Simulation summary

| Formula | Symmetry | System | Theory | Remark | Result | measured |
|---|---|---|---|---|---|---|
| orthorhombic Zr2TiO6 | C222 | - | optB88-vdW | - | calculated smallest direct gap 4.208 eV | - |
| tetragonal Al9CuAg2 | P4/mmm | (001) plane strained biaxially by +0.8% | PET-OMat-S (machine-learned potential) | - | volume 16 Å³/atom | - |
| orthorhombic InNiFeLa2 | Pbam | - | DFT-PBE | - | magnetic moment 0.0 μB/atom | - |
| PbSrGe2O6 | P4/mmm | - | DFT-PBE | - | volume 12 Å³/atom | - |
| Co2Pd | I4/mcm | - | DFT-PBEsol | - | formation energy 0.5 eV/atom | - |
| trigonal GaInCu2O4 | P-3m1 | +2.4% uniaxial strain parallel to [1-100] | DFT-PBE | - | calculated smallest direct gap 1.002 eV | - |
| monoclinic PtRuGeSi | P2_1 | - | DFT-PBE | - | lattice constant a 4.865 Å; lattice constant b 4.831 Å; lattice constant c 4.892 Å; density 11.46 g/cm³; mean distance to the nearest neighbour 2.532 Å; β of the conventional cell 90.94 ° | - |
| orthorhombic MgSiN2 | Pna21 | +2.4% biaxial strain in the (010) plane, other dimensions held | PBE+D3(BJ) | - | energy relative to the unstrained cell 14.12 meV/atom; mean in-plane stress, positive in tension 8.856 GPa | - |
| Ru3HgC | Pm-3m | -1% uniaxial strain along [110] | DFT-r2SCAN | doubtful | spin polarisation near the Fermi level -9.54 %; largest spin moment on one atom 0.756 μB | - |
| cubic VNb | Pm-3m | - | DFT-PBE | - | volume 16 Å³/atom | - |
| orthorhombic AlBNSb | Pmm2 | - | DFT-PBE | - | volume 15 Å³/atom | - |
| Cu2SSe | P3m1 | +1.5% uniaxial strain along [0001] | MACE-MPA-0 (machine-learned potential) | - | energy relative to the unstrained cell 1.393 meV/atom; uniaxial stress, positive in tension 1.581 GPa | - |
| orthorhombic Sn2CuAu | Pnnm | - | DFT-PBE | - | longest distance from Au to its first shell of neighbours 2.868 Å | - |
| orthorhombic PdLi2O2 | Immm | -2.25% uniaxial strain parallel to [010] | DFT-PBEsol | - | lattice constant a 2.992 Å; lattice constant b 3.691 Å; lattice constant c 9.145 Å; density 5.007 g/cm³; mean distance to the nearest neighbour 1.923 Å; shortest distance from Li to its first shell of neighbours 1.897 Å | PdLi2O2 (Immm): a = 2.975, b = 3.74, c = 9.354 Å (diffraction, on the paper's own axes); unstrained PdLi2O2 (Li2CuO2 type, Immm): density = 4.85 g/cm³ (single crystal, X-ray density, single-crystal X-ray diffraction) |
| tetragonal MnCuP | P4/nmm | -1.2% uniaxial strain parallel to [100] | DFT-PBE | - | lattice constant c 6.184 Å; density 6.655 g/cm³; mean distance to the nearest neighbour 2.307 Å; shortest distance from Mn to its first shell of neighbours 2.246 Å; longest distance from Mn to its first shell of neighbours 2.246 Å; mean transverse strain 0.296 % | - |
| elpasolite Cs2NaYF6 | Fm-3m | - | vdW-DF-cx | doubtful | hole mass (harmonic mean over directions) 6.512 m_e | - |
| trigonal Bi2MnCrYb | P3m1 | (0001) plane strained biaxially by +1% | DFT-PBE | - | volume 27 Å³/atom | - |
| rhombohedral NiCo2MoSi8 | R3m | - | DFT-PBE | - | volume 14 Å³/atom | - |
| PtCdS2 | P4/mmm | - | DFT-PBEsol | without LO-TO splitting | highest zone-center phonon 297 cm-1 | - |
| GaAlP2 | Cm | +1.6% biaxial strain in the (001) plane | DFT-PBEsol | - | lattice constant a 13.00 Å; lattice constant b 3.922 Å; lattice constant c 6.611 Å; density 3.185 g/cm³; mean distance to the nearest neighbour 2.370 Å; shortest distance from Ga to its first shell of neighbours 2.367 Å | - |
| tetragonal PdNd2O4 | I4/mmm | - | DFT-PBE | doubtful | magnetic moment 0.9 μB/atom | - |
| orthorhombic ordered Si0.5Ge0.5 | Imm2 | (001) plane strained biaxially by -1% | SevenNet-0 (machine-learned potential) | - | lowest optical phonon at the zone centre (negative if imaginary) 70.16 cm⁻¹ | - |
| tetragonal Ni2CoMn2 | I4mm | - | DFT-PBEsol | doubtful | density 9.191 g/cm³; mean distance to the nearest neighbour 2.432 Å; lattice constant a 2.436 Å; lattice constant c 17.43 Å; mean distance from the Mn site to its 12 nearest neighbours 2.441 Å | - |
| trigonal ordered Ga0.5Al0.5Sb | P3m1 | - | DFT-r2SCAN | - | formation energy -0.2 eV/atom | - |
| orthorhombic Zn3Ge3P4I4 | Imm2 | - | DFT-PBE | - | formation energy 0.0 eV/atom | - |
| CrTaO4 | Cmmm | - | DFT-PBE | - | shear modulus (Hill average) 103.0 GPa; Young's modulus (Hill average) 266.2 GPa; largest spin moment on one atom 2.784 μB; Poisson's ratio (Hill average) 0.292; longitudinal speed of sound in a polycrystal 6.877 km/s; transverse speed of sound in a polycrystal 3.729 km/s | CrTaO4 (alloy, P42/mnm): shear modulus = 107 GPa, Young's modulus = 268 GPa |
| cubic ZrPbSr2O6 | Fm-3m | pressurized to 2.5 GPa | SevenNet-0 (machine-learned potential) | - | lowest optical phonon at the zone centre (negative if imaginary) -187.4 cm⁻¹ | - |
| ZnPbTe2 | - | free-standing 2D crystal, +1% equibiaxial in-plane strain | PET-MAD-S 1.6 (machine-learned potential) | - | energy relative to the unstrained cell 1.675 meV/atom; mean in-plane stress, positive in tension 0.642 N/m | - |
| tetragonal ZnAgLa2Sb4 | P-4m2 | biaxially strained by -3% in the (001) plane, cell otherwise fixed | DFT-r2SCAN | - | density of states within about 0.2 eV of the Fermi level 0.190 states/eV per atom; energy relative to the unstrained cell 25.49 meV/atom; mean in-plane stress, positive in tension -5.459 GPa | - |
| Sc4In2GaAlN8 | Cm | +1.5% uniaxial strain along [010] | MACE-MPA-0+D3(BJ) (machine-learned potential) | - | volume 11 Å³/atom | - |
| monoclinic GeHf3O8 | C2 | - | DFT-PBEsol | doubtful | hole mass (harmonic mean over directions) 1.888 m_e | - |
| monoclinic SnHf2GeO8 | P2/m | - | DFT-PBEsol | - | lowest optical phonon at the zone centre (negative if imaginary) 86.65 cm⁻¹; mean electronic relative permittivity 4.609; long-wavelength refractive index (mean over directions) 2.147 | - |